Computed values

Crystal & Symmetry & System & Method & Remark & Result & experimental value \\
\hline
SiGe & #166 & (112̄0) face, d_slab = 7.9 Å, hydrogen termination & PW91 & - & electron affinity 3.55 eV & - \\
AuBi2 & - & (111) film, about 8 Å thick, with Ag for the outermost Bi & r2SCAN+rVV10 & - & density of states within about 0.2 eV of the Fermi level 0.437 states/eV per atom & - \\
HfZr₂S₆ & - & neutral Zr vacancy (VZr) in a sheet, supercell size: 27 atoms, reference: pure elements & DFT-r2SCAN & doubtful: it includes the strain energy of another functional's geometry & formation energy 7.86 eV & - \\
double hexagonal close-packed La & - & - & CHGNet 0.3.0 (machine-learned potential) & - & volume 37.7 Å³ per atom & volume = 37.42 Å³/atom (diffraction) \\
CsCl-type YCu & - & Ga-for-Cu substitution (GaCu), 1 in every 16 substituted & DFT-PBEsol & - & density of states within about 0.4 eV of the Fermi level 0.708 states/eV per atom & - \\
rock-salt PbTe & - & - & DFT-PBEsol & - & lattice constant a 6.433 Å & a = 6.44 Å (300 K) \\
alpha-GeSe & Pnma & sheet, 4 layers & rev-vdW-DF2 & doubtful & cleavage energy 0.45 J/m² & - \\
CdB₄Sn & #47 & - & DFT-r2SCAN & - & density of states within about 0.4 eV of the Fermi level 0.246 states/eV per atom & - \\
In2Ga2Se3Te & P3m1 & S substituting for Se (site 1 of 3), 1 in 12 & HSE06@PBE & - & calculated widest gap near the Fermi level 0.788 eV; calculated gap between filled and empty levels 0.788 eV & - \\
B2 AuMg & #221 & (110) face, 13.8 Å thick & PBE+D3 & - & work function 4.12 eV & - \\
KRbZrF₆ & #164 & - & DFT-r2SCAN & - & volume 16.4 Å³ per atom & - \\
SrCu₂B₂O₆ & #140 & - & SCAN & not the ground state & magnetic moment 0.18 μB per atom & - \\
AlNb₂ & #194 & neutral Al vacancy (VAl), calculated in a cell of 36 atoms & DFT-PBEsol & - & density of states within about 0.4 eV of the Fermi level 0.658 states/eV per atom & - \\
Au & - & (311) film, about 9 Å thick & rev-vdW-DF2 & - & density of states within about 0.2 eV of the Fermi level 0.323 states/eV per atom & - \\
Sr2ZrTiO6 & P4/mmm & - & rigid-ion Morse (force field) & - & volume 13.2 Å³ per atom & - \\
Ni₃P₂Cl₂ & #12 & - & DFT-PBE & - & bulk modulus 80 GPa & - \\
CdInAlO₄ & #160 & (112̄0) face, 8.4 Å thick & WC & - & calculated band gap 1.06 eV & - \\
GeSi₂N₄ & #11 & Ga-for-Si substitution (GaSi) (site 2 of 2), 1 in every 8 substituted & HSEsol & - & calculated widest gap near the Fermi level 4.109 eV; calculated gap between filled and empty levels 0.000 eV & - \\
K₄Br₃Cl & #229 & - & HSEsol & - & calculated widest gap near the Fermi level 5.363 eV; calculated gap between filled and empty levels 5.363 eV & - \\
ZrPtSi & Pnma & (001) surface, 15.1 Å film & MACE-MPA-0+D3(BJ) (machine-learned potential) & - & surface energy 2.81 J/m² & - \\
PtCoO₂ & #166 & (112̄0) face, 8.6 Å thick & PET-MAD-S 1.6 (machine-learned potential) & - & surface energy 2.14 J/m² & - \\
Si2CGe & P-4m2 & neutral Si-on-Ge antisite, under -1% of biaxial strain in the (001) plane (on the ordered crystal's own axes), 32-atom cell, from the pure elements & r2SCAN+rVV10 & doubtful: it includes the strain energy of another functional's geometry & formation energy -0.22 eV & - \\
TiGeSi & #43 & (100) face, 7.3 Å thick & MS2 & doubtful: it includes the strain energy of another functional's geometry & surface energy 2.03 J/m² & - \\
In₂NAs & #31 & - & DFT-PBE & - & volume 21.7 Å³ per atom & - \\